DFT results

AM05 run on tetragonal Al2Ni3PdTi2 (space group P-4m2) finished: calculated E_gap = 0.00 eV
PBEsol run on monoclinic AlIn2P2As (space group Cm), at 1.5 GPa finished: volume per atom = 24.0 Å3/atom
rVV10 run on trigonal GeI2 (germanium(II) iodide) (space group P3m1) finished: calculated Eg^dir = 1.838 eV [experiment: GeI2 (P-3m1): band gap = 2.59 eV (optical measurement)]
SCAN+rVV10 run on orthorhombic SnNi4Y (space group Cmmm) finished: ΔHf = -0.40 eV per atom
r2SCAN run on tetragonal Sr2SH2 (space group I4/mmm), on the lattice of Ba2SH2 finished: calculated Eg^dir = 2.754 eV
WC run on rhombohedral ZnMgSe2 (space group R-3m) finished: lowest zone-center optical phonon frequency (negative if imaginary) = 60.92 cm-1
PBEsol run on B5P3Sb2 (space group R3m), +3% biaxial strain in the (0001) plane finished: lowest zone-center optical phonon frequency (negative if imaginary) = 79.68 cm-1
PBEsol run on tetragonal CuMoZr2 (space group P4/mmm) (remark: without LO-TO splitting) finished: ω_max(Γ) = 229 cm-1
r2SCAN+D3(BJ)-ATM+SOC run on orthorhombic Fr2Se2S (space group Cmc2_1) finished: volume per atom = 39.2 Å3/atom
SevenNet-0 (machine-learned potential) run on LiSrCuF6 (space group P312), +2.25% uniaxial strain along [1-100] (remark: without LO-TO splitting) finished: ω_max(Γ) = 436 cm-1
PBE0-1/3 run on uzonite (tetraarsenic pentasulfide) finished: calculated Eg^dir = 4.033 eV
PET-OMat-S (machine-learned potential) run on InGa3Al2N6 (space group P3m1) finished: lowest zone-center optical phonon frequency (negative if imaginary) = 69.56 cm-1, isotropic average of the lattice thermal conductivity tensor at 300 K = 68.32 W/m·K, phonon thermal conductivity perpendicular to the c-axis at 300 K = 81.99 W/m·K, κph ∥ c at 300 K = 40.98 W/m·K, isotopically pure lattice thermal conductivity κ_pure at 300 K, averaged over x, y and z = 71.45 W/m·K
HSE06 run on MgSnTe2 (space group R-3m), at 1.5 GPa finished: calculated E_gap = 0.00 eV
PBEsol run on monoclinic ZnCsAs (space group C2/m) (remark: without LO-TO splitting) finished: ω_max(Γ) = 267 cm-1
DSH run on cubic BiTaNa2O6 (space group Fm-3m) finished: calculated E_gap = 3.42 eV
PBEsol run on CaMg2Ag4 (space group I4/mmm) finished: lowest zone-center optical phonon frequency (negative if imaginary) = 62.31 cm-1, phonon-limited basal-plane resistivity at 300 K = 7.718 μΩ·cm, phonon resistivity ρph parallel to c at T = 300 K = 8.060 μΩ·cm, electron-phonon coupling constant λ = 0.241, electron mean free path at 300 K = 17.17 nm